DFT results

[PBEsol] YNbSi4 (C2), Ta substituting for Nb, 1 in 5: a-axis lattice constant = 3.638 Å, length of lattice vector b = 15.19 Å, cell length c = 3.642 Å, average bond length at the dopant site (10 nearest neighbors) = 2.712 Å, relative change in mean atomic volume = -0.036 %
[PBEsol] InBi (F-43m), Pb substituting for In, 1 in 16: a-axis lattice constant = 6.725 Å, average bond length at the dopant site (4 nearest neighbors) = 3.017 Å, relative change in mean atomic volume = 1.081 %
[PBEsol] Mo2W2Nb (No. 69): a-axis lattice constant = 3.163 Å, length of lattice vector b = 4.481 Å, cell length c = 22.35 Å, density = 13.68 g cm⁻³, average nearest-neighbour interatomic distance = 2.715 Å, shortest interatomic contact = 2.708 Å
[PBEsol] Sn3ZrTe8 (No. 166): a-axis lattice constant = 8.069 Å, cell length c = 19.76 Å
[PBE] gamma′-AlCu3, Zn_{Al} defect, 12.5% Zn: a-axis lattice constant = 4.234 Å, length of lattice vector b = 5.218 Å, cell length c = 4.511 Å, average bond length at the dopant site (12 nearest neighbors) = 2.607 Å, relative change in mean atomic volume = -0.144 %
[PBEsol] PdSeS (No. 14): a-axis lattice constant = 7.233 Å, length of lattice vector b = 5.631 Å, cell length c = 5.742 Å, density = 6.178 g cm⁻³, average nearest-neighbour interatomic distance = 2.288 Å, β (conventional cell) = 91.49 degrees
[rev-vdW-DF2] WNbSe3Te (No. 156), under -1% of biaxial strain in the (0001) plane: a-axis lattice constant = 3.401 Å, cell length c = 13.19 Å
[r2SCAN] Zn4RbAs3 (No. 123), O_{As} defect (8-fold site), 1 in 12: a-axis lattice constant = 4.145 Å, cell length c = 10.37 Å, average bond length at the dopant site (8 nearest neighbors) = 2.678 Å, relative change in mean atomic volume = -0.917 %
[PBEsol] Zn3Mg3S5Se (No. 156), Li_{Zn} defect (site 3 of 3), 1 in 9: a-axis lattice constant = 3.901 Å, cell length c = 19.45 Å, average bond length at the dopant site (4 nearest neighbors) = 2.450 Å, relative change in mean atomic volume = -0.090 %
[r2SCAN] PtBaSi3 (No. 107), K_{Ba} defect, 1 in 5: a-axis lattice constant = 4.402 Å, cell length c = 10.06 Å, average bond length at the dopant site (17 nearest neighbors) = 3.345 Å, relative change in mean atomic volume = -1.083 %
[r2SCAN] RbAu (Pm-3m), Ba substituting for Rb, 12.5% Ba: a-axis lattice constant = 4.085 Å, average bond length at the dopant site (8 nearest neighbors) = 3.363 Å, relative change in mean atomic volume = -1.072 %
[PBE] TiZrO4 (No. 26), N_{O} defect (next to 2 Zr), 1 in 16: a-axis lattice constant = 3.901 Å, length of lattice vector b = 9.530 Å, cell length c = 6.203 Å, average bond length at the dopant site (2 nearest neighbors) = 2.042 Å, relative change in mean atomic volume = 1.250 %
[PBE] HfSrO3 (No. 74): a-axis lattice constant = 5.846 Å, length of lattice vector b = 8.209 Å, cell length c = 5.853 Å, density = 7.428 g cm⁻³, average nearest-neighbour interatomic distance = 2.184 Å, mean interatomic distance between hafnium and its 6 nearest neighbouring atoms = 2.099 Å [observed: HfSrO3 (orthorhombic perovskite, Pnma): density = 7.6 g/cm³]
[PBEsol] TaAs2 (C2/m), Nb substituting for Ta, 8.33% Nb: a-axis lattice constant = 9.338 Å, length of lattice vector b = 3.376 Å, cell length c = 7.754 Å, average bond length at the dopant site (11 nearest neighbors) = 2.840 Å, relative change in mean atomic volume = 0.005 %
[r2SCAN] GaIrTh (No. 157): a-axis lattice constant = 7.227 Å, cell length c = 4.089 Å
[PBE] C15 Ni2Hf, Ir_{Ni} defect, 1 in 16: a-axis lattice constant = 6.954 Å, average bond length at the dopant site (6 nearest neighbors) = 2.529 Å, relative change in mean atomic volume = 1.332 %
[r2SCAN] In3PSb2 (No. 156), Hg_{In} defect (next to 4 Sb), 1 in 12: a-axis lattice constant = 4.453 Å, cell length c = 11.10 Å, average bond length at the dopant site (4 nearest neighbors) = 2.765 Å, relative change in mean atomic volume = -0.606 %
[PBEsol] MnP-type PdSi: a-axis lattice constant = 5.544 Å, length of lattice vector b = 3.451 Å, cell length c = 6.075 Å [observed: a = 5.617, b = 3.391, c = 6.153 Å (diffraction, on the paper's own axes)]
[PBEsol] Ga3PAsSb (Imm2): a-axis lattice constant = 4.060 Å, length of lattice vector b = 4.061 Å, cell length c = 17.18 Å
[r2SCAN] Zn17La2 (No. 166), Ca_{La} defect, 1 in 4: a-axis lattice constant = 9.004 Å, cell length c = 13.13 Å, average bond length at the dopant site (19 nearest neighbors) = 3.296 Å, relative change in mean atomic volume = -0.621 %
[PBE] AlInSe3 (No. 161): a-axis lattice constant = 6.737 Å, cell length c = 18.03 Å
[PBEsol] Li2CuO2 (C2/m): a-axis lattice constant = 4.683 Å, length of lattice vector b = 9.147 Å, cell length c = 2.884 Å
[r2SCAN] IrZr2 (No. 140), Ag_{Ir} defect, 1 in 8: a-axis lattice constant = 6.550 Å, cell length c = 5.707 Å, average bond length at the dopant site (10 nearest neighbors) = 2.875 Å, relative change in mean atomic volume = -0.030 %
[PBEsol] ZnCdSSe (No. 25), Ag_{Cd} defect, 1 in 8: a-axis lattice constant = 3.957 Å, length of lattice vector b = 4.032 Å, cell length c = 5.810 Å, average bond length at the dopant site (4 nearest neighbors) = 2.520 Å, relative change in mean atomic volume = -0.793 %
[PBEsol] PbGe7 (No. 156): a-axis lattice constant = 4.099 Å, cell length c = 13.66 Å
[PBE] pyrite-type Bi2Pt (No. 205), Zn_{Pt} defect, 25% Zn: a-axis lattice constant = 6.882 Å, average bond length at the dopant site (6 nearest neighbors) = 2.905 Å, relative change in mean atomic volume = 1.885 %
[PBEsol] TiSi6C7 (No. 160): a-axis lattice constant = 3.104 Å, cell length c = 53.84 Å
[PBEsol] NaAsF6 (No. 225): a-axis lattice constant = 8.109 Å, density = 2.640 g cm⁻³, average nearest-neighbour interatomic distance = 1.827 Å, shortest interatomic contact = 1.760 Å
[PBEsol] CuTh2, slab cut parallel to the (101) plane, about 9 Å thick: a-axis lattice constant = 5.823 Å, length of lattice vector b = 5.823 Å, average nearest-neighbour interatomic distance = 2.873 Å, z_max − z_min of the atomic positions = 7.109 Å
[PBEsol] SiSn (No. 166), Al_{Sn} defect, 25% Al: a-axis lattice constant = 4.039 Å, cell length c = 21.43 Å, average bond length at the dopant site (4 nearest neighbors) = 2.595 Å, relative change in mean atomic volume = -5.498 %
[r2SCAN] Ti4Ge3Si5 (No. 5), Sb_{Ge} defect (site 2 of 3), 1 in 9: a-axis lattice constant = 4.903 Å, length of lattice vector b = 8.427 Å, cell length c = 8.640 Å, average bond length at the dopant site (10 nearest neighbors) = 2.786 Å, relative change in mean atomic volume = 1.464 %
[PBE] MoWSi4 (No. 3): a-axis lattice constant = 4.611 Å, length of lattice vector b = 6.629 Å, cell length c = 7.994 Å